Calculated properties

With PBE, we obtain for orthorhombic BaCu2SnSe4 (barium copper tin selenide) [Ama2] (-0.8% biaxial strain in the (100) plane) an a-axis length of 11.29 angstrom, a unit-cell edge length b of 11.34 angstrom, a length of lattice vector c of 6.794 angstrom, a crystallographic density D_x of 5.343 g/cm3, a mean nearest-neighbour (NN) spacing of 2.586 angstrom and a smallest first-neighbour distance of selenium of 2.442 angstrom. In experiments on BaCu2SnSe4 (Ama2), a = 11.101 Å (single crystal, 296 K, single-crystal X-ray diffraction, on the paper's own axes). In experiments on unstrained BaCu2SnSe4 (orthorhombic, Ama2), the density is 5.555 g/cm³ (X-ray density). Calculations on orthorhombic RuAg [Cmmm] with PBEsol yield an a-axis length of 2.754 angstrom, a unit-cell edge length b of 4.563 angstrom, a length of lattice vector c of 4.811 angstrom, a crystallographic density D_x of 11.48 g/cm3, a mean nearest-neighbour (NN) spacing of 2.665 angstrom and a smallest first-neighbour distance of ruthenium of 2.665 angstrom. Calculations on rhombohedral ordered InTe0.5S0.5 [R-3m] with r²SCAN yield an a-axis length of 4.216 angstrom, a length of lattice vector c of 20.41 angstrom, a crystallographic density D_x of 6.171 g/cm3 and a mean nearest-neighbour (NN) spacing of 2.924 angstrom. Calculations on monoclinic Li3MnNi4O8 [C2/m] with PBE+U yield an a-axis length of 10.20 angstrom, a unit-cell edge length b of 5.861 angstrom, a length of lattice vector c of 5.887 angstrom and a lattice parameter β (conventional cell) of 125.2 °. Calculations on hexagonal SnMgSSe [P-6m2] (at 4 GPa) with rev-vdW-DF2 yield an a-axis length of 3.739 angstrom, a length of lattice vector c of 14.71 angstrom, a crystallographic density D_x of 4.737 g/cm3, a mean nearest-neighbour (NN) spacing of 2.559 angstrom and a mean Mg-site bond distance (CN = 3) of 2.455 angstrom. With PBE, we obtain for MgZn2S2Se [P3m1] (+1.5% biaxial strain in the (0001) plane) an a-axis length of 4.040 angstrom, a length of lattice vector c of 9.646 angstrom, a crystallographic density D_x of 3.632 g/cm3, a mean nearest-neighbour (NN) spacing of 2.422 angstrom, a smallest first-neighbour distance of magnesium of 2.461 angstrom and a distance from magnesium to the furthest atom in its first coordination sphere of 2.473 angstrom. Calculations on orthorhombic AlB3N4 [Imm2] (at 8 GPa) with PBE+D3(BJ) yield an a-axis length of 2.613 angstrom, a unit-cell edge length b of 11.59 angstrom, a length of lattice vector c of 4.677 angstrom, a crystallographic density D_x of 2.707 g/cm3, a mean nearest-neighbour (NN) spacing of 1.488 angstrom and a smallest first-neighbour distance of aluminum of 1.652 angstrom. With PBEsol, we obtain for tetragonal Li2CuTi [P4/mmm] (at 16 GPa) an a-axis length of 3.402 angstrom, a length of lattice vector c of 4.177 angstrom, a crystallographic density D_x of 4.304 g/cm3, a mean nearest-neighbour (NN) spacing of 2.406 angstrom and a mean Li-site bond distance (CN = 12) of 2.598 angstrom. With PBE, we obtain for a sheet of BiSbSeTe2 an a-axis length of 4.278 angstrom, a mean nearest-neighbour (NN) spacing of 3.033 angstrom and a thickness t measured between outermost atomic centres of 7.190 angstrom. Calculations on ceria (ceric oxide) [Fm-3m] (-2% biaxial strain in the (111) plane) with PBEsol yield an a-axis length of 5.369 angstrom, a crystallographic density D_x of 7.396 g/cm3, a mean nearest-neighbour (NN) spacing of 2.305 angstrom, a smallest first-neighbour distance of cerium of 2.305 angstrom, a distance from cerium to the furthest atom in its first coordination sphere of 2.383 angstrom and a lattice strain perpendicular to the (111) planes of 2.338 %. When unstrained CeO2 (Fm-3m) is measured, a = 5.409 Å (powder, minor phase in V-Ti-Cr-Fe alloy, XRD Rietveld refinement). When unstrained CeO2 (cubic, Fm-3m) is measured, the density is 7.13 g/cm³ (polycrystal, 294 K). With PBEsol, we obtain for cubic MnAu [Pm-3m] an a-axis length of 3.137 angstrom, a crystallographic density D_x of 13.55 g/cm3 and a mean nearest-neighbour (NN) spacing of 2.717 angstrom. As measured, MnAu (Pm-3m) has a = 3.255 Å (β, CsCl type). Calculations on Cu2O [Pn-3m] (at 9 GPa) with PBEsol yield an a-axis length of 4.148 angstrom, a crystallographic density D_x of 6.659 g/cm3, a mean nearest-neighbour (NN) spacing of 1.796 angstrom, a smallest first-neighbour distance of copper of 1.796 angstrom, a distance from copper to the furthest atom in its first coordination sphere of 1.796 angstrom and a ΔV/V_0 of -5.840 %. In experiments on Cu2O (cubic, Pn-3m) at ambient pressure, a = 4.2 Å and the density is 6 g/cm³. Calculations on Mo3Nb3Al2C4 [P-3m1] (-0.5% uniaxial strain along [11-20]) with PBE yield an a-axis length of 3.080 angstrom, a length of lattice vector c of 18.94 angstrom, a crystallographic density D_x of 7.157 g/cm3, a mean nearest-neighbour (NN) spacing of 2.259 angstrom, a smallest first-neighbour distance of aluminum of 2.801 angstrom and a distance from aluminum to the furthest atom in its first coordination sphere of 3.080 angstrom. With LDA, we obtain for CsBr2F [P4/mmm] an a-axis length of 4.094 angstrom, a length of lattice vector c of 7.125 angstrom, a crystallographic density D_x of 4.335 g/cm3 and a mean nearest-neighbour (NN) spacing of 2.502 angstrom. With r²SCAN, we obtain for monoclinic CdAl4O7 [C2/c] an a-axis length of 12.63 angstrom, a unit-cell edge length b of 8.864 angstrom, a length of lattice vector c of 5.422 angstrom, a crystallographic density D_x of 3.771 g/cm3, a mean nearest-neighbour (NN) spacing of 1.791 angstrom and a lattice parameter β (conventional cell) of 105.4 °. With PBEsol, we obtain for orthorhombic ordered BaZr0.5Ti0.5O3 [Pmm2] (at 6 GPa) an a-axis length of 4.058 angstrom, a unit-cell edge length b of 8.029 angstrom, a length of lattice vector c of 4.095 angstrom, a crystallographic density D_x of 6.343 g/cm3, a mean nearest-neighbour (NN) spacing of 2.124 angstrom and a smallest first-neighbour distance of barium of 2.789 angstrom.